DFT results

Calculations on beta-tripotassium hexafluoroaluminate with GGA-PBEsol yield a calculated band-gap energy of 6.6 eV.
Calculations on pyrochlore yttrium dititanate in Fd-3m, #227 with PBE+D3 (remark: without LO-TO splitting) yield a highest-frequency Γ mode without LO–TO splitting of 768 cm⁻¹.
With optB86b-vdW, we obtain for B2 ruthenium monoaluminide in Pm-3m, #221 a stiffness matrix element C33 of 329 GPa, a stiffness matrix element C44 of 127 GPa and a stiffness matrix element C66 of 127 GPa.
Calculations on wolframite-type magnesium tungsten oxide in P2/c, #13 with DFT-LDA yield a stiffness matrix element C33 of 301 GPa, a stiffness matrix element C44 of 81.4 GPa and a stiffness matrix element C66 of 54.8 GPa.
Calculations on BiTeI (bismuth telluride iodide) in P3m1, #156 with r²SCAN, corrected for spin-orbit coupling yield a calculated band-gap energy of 0.5 eV. When it is measured, the optical gap is 0.46 eV (E parallel to c, possibly direct transition).
With vdW-DF3-opt2, we obtain for Au3Y in Pmmn, #59 a V/N of 20 A^3/atom.
With r²SCAN, we obtain for orthorhombic lanthanum indium oxide in Pnma, #62 a ΔHf of -2.8 eV per atom.
Calculations on vacancy-ordered double perovskite cesium tin(IV) bromide in Fm-3m, #225 with r²SCAN yield a calculated band-gap energy of 1.8 eV.
Calculations on ZnTe in F-43m with BEEF-vdW yield a ΔHf of -0.5 eV per atom. In experiments on it, the formation enthalpy is -0.65 eV/atom (298 K).
With vdW-DF3-opt2, we obtain for WB4 in P63/mmc a bulk modulus B of 299 GPa. Experimentally, WB4 (hexagonal hP10, P63/mmc) has a bulk modulus of 262.5 GPa (single crystal, 295 K, single-crystal X-ray diffraction under pressure to 54 GPa).
With r²SCAN+D4, we obtain for BiCu3S3 in P212121, #19 a V/N of 19 A^3/atom. When BiCu3S3 (P212121) is measured, the volume is 19.26 Å³/atom (diffraction).
Calculations on CaMgSi in Pnma with vdW-DF2 yield a V/N of 23 A^3/atom. Experimentally, it has a volume of 22.93 Å³/atom (296 K, diffraction).
With optB86b-vdW, we obtain for TbScO3 (terbium scandate) in Pnma, #62 a lattice parameter a of 5.733 angstrom, a unit cell dimension b of 7.900 angstrom and a unit-cell edge length c of 5.432 angstrom. In experiments on it, a = 5.729, b = 7.917, c = 5.465 Å (diffraction, on the paper's own axes).
With rev-vdW-DF2, we obtain for Fe2TiO4 (ferrous orthotitanate) in Imma, #74 a lattice parameter a of 5.821 angstrom, a unit cell dimension b of 5.994 angstrom and a unit-cell edge length c of 8.501 angstrom.
Calculations on chalcopyrite CuAlSe2 in I-42d with optB86b-vdW yield a V/N of 22 A^3/atom. Experiment gives it a volume of 21.54 Å³/atom (diffraction).
Calculations on lacunar spinel GaMo4S8 in F-43m, #216 with revTPSS yield a μ_spin(Mo) of 0.16 μ_B.